Computed values

| Compound | Symmetry | Theory | Average volume per atom [Å^3/atom] | experiment |
|---|---|---|---|---|
| CuLi2AsO4 | Pmn21, no. 31 | DFT (PBEsol) | 10.9 | - |
| Ga4Hg11P4Cl16 | C2/m, no. 12 | r2SCAN+rVV10 | 28.7 | volume 29.07 Å³/atom (293 K, diffraction) |
| Zn3YN3 | P63/mmc, no. 194 | HSE06 hybrid DFT | 12.3 | - |
| Pt6S5Br2 | I-4m2 | HSE06+D3 | 19.5 | - |
| Ba2CrUO6 | Fm-3m | r2SCAN+U | 14.4 | - |
| CsBSe3 | P21/c, no. 14 | r2SCAN+rVV10 | 28.2 | volume 28.56 Å³/atom (diffraction) |
| SnSrBaO4 | P4/nmm, no. 129 | r2SCAN meta-GGA | 15.6 | - |
| Ga4SiSe2 | R3m, no. 160 | DFT (PBE) | 24.3 | - |
| Rb3Mn2Cl7 | I4/mmm | r2SCAN+rVV10 | 27.0 | volume 27.78 Å³/atom (diffraction) |
| MoLaO4 | I41/a, no. 88 | r2SCAN meta-GGA | 14.2 | - |
| Ni3CoMn3Mg | P4mm, no. 99 | r2SCAN meta-GGA | 12.5 | - |
| NbLiK2O4 | Pc, no. 7 | r2SCAN meta-GGA | 16.8 | - |